| crystal | symmetry | case | theory | remark | electron work function [eV] | measured |
|---|---|---|---|---|---|---|
| rhodium monogermanide | - | (100) film, about 9 Å thick, with antimony in place of the outermost germanium | PBE | - | 4.42 | - |
| tungsten(IV) selenide | - | Nb at the W position in a sheet, 6.25% Nb doping | PBE | - | 5.11 | - |
| CrAsSe4 | P2/m | sheet, 2 layers | LDA | - | 5.85 | - |
| fcc cobalt metal | - | (110) face, t_film = 5.0 Å | PBE | - | 4.38 | Co (fcc, Fm-3m): work function = 5 eV |
| Ga₂CO | P3m1, trigonal | (112̄0) face, t_film = 6.7 Å | PBE | doubtful | 5.15 | - |
| molybdenum | - | (001) face, t_film = 9.5 Å | LDA | - | 4.20 | work function = 4.53 eV (bcc, single crystal, (001) face) |
| LaCu₂Ge₂ | I4/mmm, tetragonal | (100) face, t_film = 6.3 Å | PBEsol | - | 4.00 | - |
| B20 manganese silicide | - | (001) face, t_film = 4.5 Å | LDA | - | 4.64 | - |
| PtAs | P63/mmc | (11-20) surface, 3.9 Å film | r²SCAN+rVV10 | - | 4.50 | - |
| nickel monoaluminide | R3̄m, rhombohedral | (101̄0) face, t_film = 8.7 Å | LDA | - | 4.62 | NiAl (CsCl structure (B2), Pm-3m): work function = 4.81 eV ((110) face, photoemission low-energy cutoff) |
| molybdenum(IV) oxide | Fd3̄m, cubic | (001) face, t_film = 6.1 Å | r²SCAN+rVV10 | - | 5.10 | MoO2 (P21/c): work function = 5.9 eV (photoemission spectroscopy) |
| CuO | P42/mmc | (101) surface, 7.7 Å film | PBEsol | - | 5.53 | CuO (C2/c): work function = 5.34 eV (photoemission) |
| tantalum(IV) sulfide | - | Se at the S position in a sheet, 1 out of 24 | PBEsol | - | 5.15 | - |
| RuNiSi₂ | P4/mmm, tetragonal | (110) face, t_film = 8.2 Å | PBEsol | - | 4.78 | - |
| φ-AgIn2 | I4/mcm | (101) surface, 4.5 Å film | WC | - | 3.94 | - |
| ordered TiSi₀.₅Ge₀.₅ | - | (010) film, about 7 Å thick, orientation given in the ordered crystal's axes, with palladium in place of the outermost germanium | PBEsol | - | 4.08 | - |